{"formula": "MoNTi", "sg": "I41md, #109", "case": "(001) plane strained biaxially by +1.6%, remaining dimensions unchanged", "xc": "DFT-LDA", "DOS within ~0.2 eV of EF [states/eV per atom]": 0.942}
{"formula": "Ge4SeTe3", "sg": "P4/mmm, #123", "xc": "MACE-MPA-0 (machine-learned potential)", "average volume per atom [Å^3/atom]": 26}
{"formula": "C2NbSi", "sg": "P63mc, #186", "xc": "DFT (PBEsol)", "c33 [GPa]": 335.4, "c44 [GPa]": 63.22}
{"formula": "In3P2Sb", "sg": "I-4m2, #119", "xc": "r2SCAN meta-GGA", "E_form [eV per atom]": -0.3}
{"formula": "Ba2HfO6Zr", "sg": "P4/mmm, #123", "xc": "DFT (PBE)", "a-axis lattice constant [Å]": 5.966, "lattice constant c [Å]": 4.218, "mass density [g cm⁻³]": 7.082, "avg. NN distance rNN [Å]": 2.278, "minimum distance from O to its nearest neighbors [Å]": 2.098, "maximum distance from O to its first-shell neighbors [Å]": 2.120}
{"formula": "magnesium dihydride", "sg": "Pnma, #62", "xc": "DFT (PBEsol)", "average volume per atom [Å^3/atom]": 8, "measured": "MgH2 (P42/mnm): volume = 10.27 Å³/atom (diffraction)"}
{"formula": "potassium trifluoroferrate(II)", "sg": "P4/mmm, #123", "xc": "r2SCAN meta-GGA", "remark": "doubtful", "lattice constant c [Å]": 4.121}
{"formula": "Na6Sn2Zn", "sg": "C2/m, #12", "case": "-0.8% isotropic strain within the (010) plane", "xc": "DFT-LDA", "DOS within ~0.2 eV of EF [states/eV per atom]": 0.099, "elastic strain energy [meV atom⁻¹]": 0.434, "average in-plane stress (tensile positive) [GPa]": -0.404}
{"formula": "Ga3PSb2", "sg": "P3m1", "xc": "PET-MAD-S 1.6 (machine-learned potential)", "average volume per atom [Å^3/atom]": 26}
{"formula": "calcium diiodide", "case": "sheet", "xc": "PBE+D3(BJ)", "electron affinity χ [eV]": 2.7}
{"formula": "rock salt indium mononitride", "xc": "AM05", "average volume per atom [Å^3/atom]": 13, "measured": "InN (P63mc): volume = 15.39 Å³/atom (diffraction)"}
{"formula": "antifluorite dilithium telluride", "xc": "rSCAN", "remark": "without LO-TO splitting", "highest phonon wavenumber at q = 0 (without LO–TO splitting) [cm^-1]": 299}
{"formula": "NbO6Pb2Zr", "sg": "Fm-3m, #225", "case": "shear strain of +2.25% between the [110] and [001] directions", "xc": "AM05", "DOS within ~0.2 eV of EF [states/eV per atom]": 0.355}
{"formula": "AlGa3N4", "sg": "P3m1, #156", "xc": "MACE-MPA-0 (machine-learned potential)", "average volume per atom [Å^3/atom]": 11}
{"formula": "Co11Mo2NiTa2", "sg": "Amm2, #38", "case": "-2.25% isotropic strain within the (001) plane", "xc": "DFT (PBE)", "DOS within ~0.4 eV of EF [states/eV per atom]": 0.887, "spin polarisation in the vicinity of the Fermi level [%]": -3.37, "maximum site-projected spin moment [Bohr magnetons]": 0.169}
{"formula": "AlFe6N2P", "sg": "I-42m, #121", "xc": "DFT (PBE)", "E_form [eV per atom]": -0.3}
{"formula": "HfOS", "sg": "P213", "xc": "DFT (PBE)", "remark": "doubtful: the k-points may have missed a band edge, or a crossing of bands", "average electron effective mass [m0]": 1.04}
{"formula": "Be2InN2Cl", "sg": "P-6m2", "xc": "mBJ", "average electron effective mass [m0]": 0.38}
{"formula": "MoS4W", "sg": "P-3m1, #164", "case": "+1.5% isotropic strain within the (0001) plane", "xc": "GFN1-xTB (tight binding)", "average volume per atom [Å^3/atom]": 18}
{"formula": "GeSi3Ti4", "sg": "P2/m, #10", "case": "uniaxial [100] strain of +1.5%", "xc": "DFT-LDA", "DOS within ~0.2 eV of EF [states/eV per atom]": 0.550}
{"formula": "GaAlSb2", "sg": "P-4m2", "xc": "DFT-LDA", "theoretical lowest direct band-gap energy E_dir [eV]": 0.589}
{"formula": "Ca2NiAlO5", "sg": "Ima2", "xc": "r2SCAN meta-GGA", "magnetic moment per atom [μB/atom]": 0.1}
{"formula": "Ca2O6SnZr", "sg": "Fm-3m, #225", "case": "P = 10 GPa", "xc": "PET-MAD-S 1.6+D3(BJ) (machine-learned potential)", "remark": "without LO-TO splitting", "highest phonon wavenumber at q = 0 (without LO–TO splitting) [cm^-1]": 969}
{"formula": "Mg2CdWSe6", "sg": "Imm2", "xc": "r2SCAN meta-GGA", "mass density [g cm⁻³]": 4.412, "avg. NN distance rNN [Å]": 2.465, "a-axis lattice constant [Å]": 7.806, "lattice constant b [Å]": 8.083, "lattice constant c [Å]": 9.767, "mean radius of the first coordination shell around the selenium site [Å]": 2.658}